formula; space group; case; functional; calculated smallest direct gap [eV]; experimental value
tungstenite (tungsten disulfide); P63/mmc; -0.75% isotropic strain within the (0001) plane; HSE06+D3(BJ); 2.368; unstrained WS2 (P63/mmc): smallest direct gap = 1.97 eV (spectroscopic ellipsometry)
Rb4SeTe; R-3m; -2.4% isotropic strain within the (11-20) plane; evGW0@r²SCAN; 3.746; -
NaAgHgSiSeTe3; P1; -; HSEsol; 1.204; -
BaMgPH; P63mc; -; HSE06; 2.369; -
InGaAl2N4; C2/m; at 8 gigapascals; HSE06; 3.820; -
Na2AuH5; I4mm; -; rSCAN; 2.135; -
BeNa2I3Br; Cm; -; r2SCAN; 4.556; -
Pb4CdSTe4; R-3m; at 2 GPa; r2SCAN; 0.932; -
K2TlAsCl6; R3; -; rev-vdW-DF2; 2.281; -
KNa2VO4; I-42m; at 2.5 GPa; PBEsol; 3.916; -
Cs2HfCl4Br2; I4/mmm; -; evGW0@r²SCAN; 6.851; -
cubic perovskite cesium calcium bromide; Pm-3m; uniaxial strain ∥ [001]: -0.5%; r2SCAN; 5.454; -